Calculated properties

## rhombohedral thorium nitride chloride (ThNCl) (space group R3̄m)
r2SCAN+rVV10 results
V/N: 22.0 Å³/atom

## triclinic Fe5 Ni1 O9 (space group P1̄)
r2SCAN+U results
V/N: 10.0 Å³/atom

## cubic Cd1 In4 Se8 Zn1 (space group F4̄3m)
r2SCAN+rVV10 results
V/N: 25.5 Å³/atom

## cubic Fe4 Mn1 Si3 (space group Im3̄m)
DFT (r2SCAN) results
V/N: 10.4 Å³/atom

## tetragonal Cu1 In1 Mg2 Te4 (space group I4̄)
r2SCAN+rVV10 results
V/N: 31.6 Å³/atom

## Ba7Ca16CuBr48 (space group Cm)
r2SCAN0 results
V/N: 36.7 Å³/atom

## monoclinic Be1 Li1 Mg1 Sc1 Se5 Zn1 (space group Pc)
DFT (r2SCAN) results
V/N: 20.5 Å³/atom

## CsLaTi2O6 (space group Pm-3m)
r2SCAN+rVV10 results
V/N: 12.5 Å³/atom

## triclinic (H₃O)₈HgSn₃Cl₂₄·32H₂O (space group P1̄)
r2SCAN+rVV10 results
V/N: 11.0 Å³/atom

## triclinic Ga3 Ni1 O16 V4 (space group P1̄)
r2SCAN+U results
V/N: 11.4 Å³/atom

## cubic Ag2 Br4 Zn1 (space group Fd3̄m)
DFT (r2SCAN) results
V/N: 26.6 Å³/atom

## angelellite (Fe₄O₃(AsO₄)₂) (space group P1̄)
r2SCAN+U results
V/N: 11.2 Å³/atom
experiment: volume 11.08 Å³/atom (diffraction)

## orthorhombic Re1 Zn5 Zr6 (space group Cmmm)
DFT (r2SCAN) results
V/N: 18.3 Å³/atom

## hexagonal Cu1 Ni7 Si4 (space group P6̄2m)
DFT (r2SCAN) results
V/N: 10.8 Å³/atom

## rhombohedral As3 Rh4 Se5 (space group R3)
DFT (r2SCAN) results
V/N: 17.9 Å³/atom

## cubic Cr2 O8 Ti1 (space group P2₁3)
r2SCAN+rVV10 results
V/N: 14.2 Å³/atom

## ZrV2O7 (space group Pa-3)
hybrid DFT (HSE06) results
V/N: 17.6 Å³/atom

## CrSi2-type WAl₂ (space group P6₂22)
DFT (r2SCAN) results
V/N: 15.2 Å³/atom

## monoclinic Hf1 Sc2 Se5 (space group C2/m)
r2SCAN+rVV10 results
V/N: 24.8 Å³/atom

## NaCaLa4Pt6As6 (space group R-3)
DFT (r2SCAN) results
V/N: 22.3 Å³/atom

## monoclinic tricalcium tellurate (Ca₃TeO₆) (space group P2₁/c)
r2SCAN+rVV10 results
V/N: 12.8 Å³/atom

## orthorhombic Nd2 S2 Se1 (space group Pnma)
HSE06+D3 results
V/N: 23.5 Å³/atom

## monoclinic O1 V2 (space group P2₁/c), treated as non-magnetic
DFT (r2SCAN) results
V/N: 10.5 Å³/atom

## orthorhombic Bi5 La2 Sn3 (space group Cmmm)
DFT (r2SCAN) results
V/N: 30.7 Å³/atom